First-principles data

DFT-PBEsol gives post-perovskite MgGeO3 (Cmcm) a crystal density of 5.252 g cm⁻³, a ⟨d_NN⟩ of 1.936 Å, a lattice constant a of 2.820 Å, a lattice parameter b of 9.364 Å, a unit-cell edge length c of 6.940 Å and a d_min(Mg–any atom) of 2.033 Å. In experiments on MgGeO3 (ilmenite, R-3), the density is 4.97 g/cm³.
DFT-PBEsol predicts that Ba2NbSnO6 (P4/mmm) (at 15 GPa) has a density of states within about 0.2 eV of the Fermi energy of 0.314 states/eV per atom.
DFT-PBE predicts that Pb2TiSnO6 (Fm-3m) (-2% uniaxial strain along [110]) has a mean atomic volume of 13.2 Å³ per atom.
HSEsol gives a two-dimensional structure of Hf4ZrSe10 a calculated lowest direct bandgap of 1.291 eV.
DFT-PBE predicts that YPd3N2I2 (Cc, No. 9) (under biaxial strain of -3% in the (001) plane) has a maximum first-shell Y–neighbour separation r_max of 2.311 Å and a lattice strain Δd/d_0 of the (001) planes of 2.047 %.
HSE06@PBE gives MgCd2ZnO4 (Cm, No. 8) a calculated lowest direct bandgap of 1.852 eV.
DFT-PBE predicts that PbSrHf2O6 (Pmm2, No. 25) (remark: doubtful) has an effective mass of electrons of 1.06 m₀.
PET-OMat-S (machine-learned potential) predicts that HfMoC2 (R-3m, No. 166) has a mean atomic volume of 11.3 Å³ per atom.
PBE0@PBE gives SnO2 (P3221, No. 154) a calculated electronic band gap of 4.01 eV. As measured, SnO2 (rutile, P42/mnm) has a band gap of 3.5 eV.
DFT-PBE gives 4H-SiC (P63mc, No. 186) (at 15 GPa) a lattice constant a of 3.031 Å, a unit-cell edge length c of 9.918 Å, a crystal density of 3.376 g cm⁻³, a ⟨d_NN⟩ of 1.855 Å, a min. C–1NN distance of 1.854 Å and a maximum first-shell C–neighbour separation r_max of 1.864 Å. When SiC (4H, P63mc) at ambient pressure is measured, a = 3.073, c = 10.053 Å (300 K, X-ray diffraction) and the density is 3.22 g/cm³ (298 K, from lattice parameters).
DFT (LDA) predicts that Sn3GeS2Se6 (P-3m1, No. 164) (under biaxial strain of +1.6% in the (0001) plane) has a calculated electronic band gap of 0.00 eV.
DFT-r2SCAN gives La2SnN2S2 (P-6m2, No. 187) (at 2 GPa) a mean atomic volume of 20.1 Å³ per atom.
AM05 gives NbVN2 (P4/mmm, No. 123) (remark: doubtful) a net spin moment of 0.13 μB per atom.
DFT-PBEsol gives WCrO6 (P4/mbm) a crystal density of 5.656 g cm⁻³, a ⟨d_NN⟩ of 1.839 Å, a lattice constant a of 5.135 Å, a unit-cell edge length c of 7.389 Å and a mean distance between the chromium site and the 6 closest atoms of 1.811 Å.
vdW-DF-cx gives Cd4Bi6ICl (C2) (remark: doubtful: the gap is so narrow that the bands may be inverted) an effective mass of electrons of 0.29 m₀.
DFT (LDA) gives Pb2ZrTiO6 (P4mm, No. 99) (remark: without LO-TO splitting) a highest-frequency Γ mode without LO–TO splitting of 794 cm-1.
DFT-PBEsol predicts that MgZn3O4 (Pmm2, No. 25) (-1.6% strain applied along the [100] axis) (remark: doubtful) has a directionally averaged hole effective mass (harmonic mean) of 0.596 m₀.
rev-vdW-DF2 gives Mo3SnTe8 (Pmm2, No. 25) a lattice constant a of 3.512 Å, a lattice parameter b of 15.24 Å, a unit-cell edge length c of 6.089 Å, a crystal density of 7.271 g cm⁻³, a ⟨d_NN⟩ of 2.780 Å and a min. Mo–1NN distance of 2.726 Å.
SevenNet-0 (machine-learned potential) predicts that WMoO6 (P4cc, No. 103) (+1.5% strain applied along the [001] axis) has a mean atomic volume of 14.5 Å³ per atom.
PBE+U predicts that GdCo3Ge2 (P-62m) has a lattice constant a of 8.795 Å and a unit-cell edge length c of 4.040 Å.
DFT-r2SCAN predicts that PbCaTi2O6 (I-42m, No. 121) (remark: doubtful) has a directionally averaged hole effective mass (harmonic mean) of 1.091 m₀.
PET-OMat-S (machine-learned potential) predicts that CoPdGe2 (P21) has a mean atomic volume of 14.3 Å³ per atom.
mBJ predicts that Rb2PbSnF6 (P4/mmm, No. 123) has a directionally averaged hole effective mass (harmonic mean) of 0.366 m₀.
DFT-PBEsol predicts that diamond-cubic Ge (Fd-3m) (at 8 GPa) has a mean atomic volume of 20.8 Å³ per atom. When Ge (Fd-3m) at ambient pressure is measured, the volume is 22.63 Å³/atom (298 K, diffraction).